First-principles data

Compound & Space group & System & Method & Remark & Result & observed \\
\hline
CuAl2-type AgIn₂ & - & - & HISS & - & density of states within about 0.2 eV of the Fermi level 0.308 states/eV per atom & - \\
Ba₃As₂P₄N₈O₆ & P1̄ & uniaxially strained by -2.4% along [001] & DFT-PBEsol & - & lowest optical phonon at the zone centre (negative if imaginary) 50.92 cm⁻¹; mean electronic relative permittivity 4.047; long-wavelength refractive index (mean over directions) 2.012 & - \\
infinite-layer SrCuO2 & P4/mmm & +1.5% uniaxial strain along [100] & DFT-PBEsol & - & lowest optical phonon at the zone centre (negative if imaginary) 145.9 cm⁻¹ & - \\
zirconium tungsten oxide ZrW₂O₈ & P3̄m1 & - & MS-B86bl & - & hole mass (harmonic mean over directions) 4.266 m_e & - \\
indium titanium chloride In₂TiCl₆ & C2/m & - & rVV10 & - & volume 26.8 Å³ per atom & - \\
Mg₂H₂O₃ & P3̄m1 & - & rVV10 & without LO-TO splitting & highest zone-center phonon 3736 cm⁻¹ & - \\
hafnium tin oxide HfSnO₄ & Pmn2₁ & - & DFT-PBEsol & - & shear modulus (Hill average) 94.27 GPa; Young's modulus (Hill average) 244.4 GPa; Poisson's ratio (Hill average) 0.296; longitudinal speed of sound in a polycrystal 5.744 km/s; transverse speed of sound in a polycrystal 3.091 km/s & - \\
scandium iridium boride ScIr₃B₂ & P6/mmm & - & DFT-PBEsol & - & formation energy -0.62 eV per atom & - \\
Ta₂Nb₂Mn intermetallic & Fmmm & - & DFT-HSE06 & - & density of states within about 0.4 eV of the Fermi level 0.690 states/eV per atom & - \\
barium calcium selenide Ba₃CaSe₄ & Cmmm & - & DFT (LDA) & - & bulk modulus 46 GPa & - \\
ScMnRh₂ intermetallic & P4/mmm & - & DFT-PBEsol & - & magnetic moment 1.07 μB per atom & - \\
titanium telluride Ti₃Te₄ & R3̄m & - & rVV10 & - & formation energy -0.45 eV per atom & - \\
Au3Pd2 & I4/mmm & - & PET-OMAD-S (machine-learned potential) & - & bulk modulus 175 GPa & - \\
ruthenium silicide Ru₂Si₃ & I4/mmm & - & DFT-PBEsol & - & volume 12.8 Å³ per atom & Ru2Si3 (P-4c2): volume 13.47 Å³/atom (diffraction) \\
Au₂CuSn intermetallic & R3m & - & DFT-PBEsol & - & resistivity times mean free path, ρλ (mean over directions) 10.22 10⁻¹⁶ Ω m²; resistivity times mean free path, ρλ (in the basal plane) 9.867 10⁻¹⁶ Ω m²; resistivity times mean free path, ρλ (along c) 11.01 10⁻¹⁶ Ω m²; Poisson's ratio (Hill average) 0.447; longitudinal speed of sound in a polycrystal 3.118 km/s; transverse speed of sound in a polycrystal 0.967 km/s & - \\
CsTiO₆I & P312 & -2% biaxial strain parallel to (0001) & DFT-PBEsol & - & static dielectric constant 10.1 & - \\